compound  space group  system  experimental value  functional  remark  result
ordered NiSi₀.₇₅Ge₀.₂₅  Pm, no. 6  -  -  LAK  doubtful: the k-mesh, or the interpolation on it, may be too coarse  density of states within about 0.2 eV of the Fermi level 0.251 states/eV per atom
PtSSe  P1̄, no. 2  P1̄-ordered, unlike-pair fraction 54%  -  PBE+D3(BJ)  -  formation energy -0.41 eV/atom
TaNb3N4  Pmmm  -  -  rSCAN  -  volume 10.7 Å³/atom
ordered NbAs₀.₅P₀.₅  Imm2, no. 44  +0.75% axial strain in the [001] direction  -  DFT (PBE)  doubtful  density of states within about 0.2 eV of the Fermi level 0.202 states/eV per atom
ReSSe  P3̄m1, no. 164  -  -  PBE+D3(BJ)  -  density 9.232 g/cm³; mean distance to the nearest neighbour 2.432 Å; lattice constant a 3.149 Å; lattice constant c 12.45 Å; mean distance from the Re site to its 6 nearest neighbours 2.469 Å
Mo₂WTa  P2/m, no. 10  +2% biaxial (001) strain at constant perpendicular cell length  -  EAM (force field)  -  energy relative to the unstrained cell 23.18 meV/atom; mean in-plane stress, positive in tension 10.89 GPa
ordered Sc₂Se₁.₅Te₁.₅  Pm, no. 6  -  -  DFT (PBEsol)  -  mean distance from the Sc site to its first shell of neighbours 2.861 Å
CdI₂  -  two-dimensional crystal, biaxial in-plane strain ε = -2%  -  SevenNet-0 (machine-learned potential)  -  energy relative to the unstrained cell 4.172 meV/atom; mean in-plane stress, positive in tension -0.644 N/m
Zr2N  P42/mnm  -  -  DFT (PBE)  -  volume 16.4 Å³/atom
YMnAl  P4/nmm  -  -  DFT (r2SCAN)  -  calculated band gap 0.00 eV
WSSe  -  two-dimensional crystal, +3% in-plane uniaxial strain perpendicular to the shortest lattice vector, other dimensions fixed  -  DFT (PBEsol)  -  lowest optical phonon at the zone centre (negative if imaginary) 107.4 cm⁻¹
Al3P2As  P3m1  -  -  DFT (PBEsol)  -  lowest optical phonon at the zone centre (negative if imaginary) 74.97 cm⁻¹; mean electronic relative permittivity 8.709; long-wavelength refractive index (mean over directions) 2.951; birefringence (extraordinary less ordinary index) -0.003
triclinic Al₁₁Mn₄  -  -  a = 5.088, b = 8.844, c = 5.056 Å (single crystal, 295 K, single-crystal XRD, on the paper's own axes)  DFT (PBE)  -  lattice constant a 5.025 Å; lattice constant b 5.045 Å; lattice constant c 8.769 Å; density 4.073 g/cm³; mean distance to the nearest neighbour 2.454 Å; shortest distance from Al to its first shell of neighbours 2.376 Å
Ti3Mo2Cu5  P3m1  -  -  LAK  -  calculated band gap 0.00 eV
Zn₂CuNi  Pmmm, no. 47  -  -  AM05  -  transverse speed of sound in a polycrystal 2.380 km/s; elastic Debye temperature 348.9 K
NbTaCSi  R3m  -  -  DFT (r2SCAN)  -  density 9.227 g/cm³; mean distance to the nearest neighbour 2.319 Å; lattice constant a 3.169 Å; lattice constant c 19.49 Å; mean distance from the Nb site to its 3 nearest neighbours 2.189 Å